Computed values

CsKNa2Te2 (P4mm)
functional: HSE06
calculated band gap: 2.66 eV

ordered PdSi0.75Ge0.25 (Pm)
functional: LDA
remark: doubtful: it includes the strain energy of another functional's geometry
enthalpy of formation: -0.58 eV per atom

Rh3In (Pm-3m), on the lattice of Pt3In
functional: vdW-DF
lowest zone-center optical phonon frequency (negative if imaginary): 81.31 cm-1

CsTlO2 (R-3m)
functional: LDA
lowest zone-center optical phonon frequency (negative if imaginary): 53.80 cm-1
direction-averaged optical dielectric constant: 5.608
polarization-averaged long-wavelength refractive index: 2.368

LiNbO3-type zinc metagermanate (R3c)
functional: MS-PBEl
enthalpy of formation: -1.42 eV per atom

Ba2CrSbO6 (Fm-3m), +1.5% biaxial strain in the (111) plane, other dimensions held
functional: r2SCAN
lowest zone-center optical phonon frequency (negative if imaginary): 123.8 cm-1

Mg2Ga (P63/mmc)
functional: TM
V/N: 19.8 Å³/atom
experiment: Mg2Ga (P-62c): volume 20.15 Å³/atom (diffraction)

LaAg2Pt3 (Cmmm)
functional: MACE-MPA-0 (machine-learned potential)
V/N: 19.9 Å³/atom

Bi2Pt (Fm-3m)
functional: PBEsol
calculated band gap: 0.00 eV
experiment: Bi2Pt (β, Pa-3): band gap 0 eV (a metal, no gap)

AgCuCdSiS4 (I-4)
functional: r2SCAN
direction-averaged hole mass m_h (harmonic mean): 0.591 mₑ

SrZn2GaGe (Imm2)
functional: r2SCAN
total EPC strength λ: 0.325
electronic mean free path ℓ at 300 K: 13.23 nm

HfV3Al2C2 (P3m1)
functional: r2SCAN
ρ(300 K): 31.3 uOhm cm

Sr3Zn4 (Immm)
functional: HSE06
enthalpy of formation: -0.18 eV per atom

Sr4O2I3Br (Cm)
functional: r2SCAN
average distance d_avg from I to the 10 nearest atoms: 3.677 Å
average distance d_avg from Br to the 10 nearest atoms: 3.622 Å

SnZrICl5 (P1)
functional: PET-OMAD-S (machine-learned potential)
transverse elastic wave velocity in the polycrystal: 1.438 km/s
elastic-constant Debye temperature T_D: 152.9 K

Ta4AlGe (I422)
functional: LDA
V/N: 16.3 Å³/atom